Calculated properties

Crystal	Symmetry	Case	Theory	Result	observed
NiTiGeSi	#6	-	GGA-PBEsol	volume 13.9 Å³/atom	-
ordered Al1.5Ga0.5O3	#146	-	LDA	theoretical smallest direct gap 5.178 eV	Al1.5Ga0.5O3 (alloy, R-3c): band gap = 7.88 eV (film, XPS energy-loss onset)
ordered In0.5Ga0.5N	#26	-0.75% [010] uniaxial strain	LAK	theoretical band gap 1.25 eV	In0.5Ga0.5N (alloy, wurtzite, P63mc): band gap = 1.75 eV (film, 295 K, optical absorption)
rock-salt SrSe	Fm-3m	-	GGA-PBE	theoretical band gap 2.23 eV	band gap = 3.81 eV (NaCl type, single crystal, 2 K, indirect, X conduction band to Γ valence band)
BiLaSe2Cl2	#99	-	PBE+D3(BJ)	mean electron mass 0.20 m_e	-
anatase (TiO2)	-	external pressure of 4.5 GPa	GGA-PBE	volume 11.4 Å³/atom	TiO2 (I41/amd) at ambient pressure: volume = 11.17 Å³/atom (diffraction)
InNi2Sb	#4	-	WC	density of states within about 0.2 eV of the Fermi level 0.497 states/eV per atom	-
RuCoSi4	R-3m	at 7.5 GPa	LDA	density of states within about 0.2 eV of the Fermi level 0.336 states/eV per atom	-
AlScYN3	#13	external pressure of 10 GPa	rSCAN	theoretical smallest direct gap 0.643 eV	-
RuSe2	#205	-	HSE03	theoretical smallest direct gap 1.046 eV	-
Pb2SSe	-	sheet, +2% uniaxial strain in its plane, at right angles to a shortest lattice vector	r²SCAN	theoretical smallest direct gap 1.958 eV	-
Cr6BPb5C	Amm2	-	GGA-PBE	energy of formation 0.41 eV/atom	-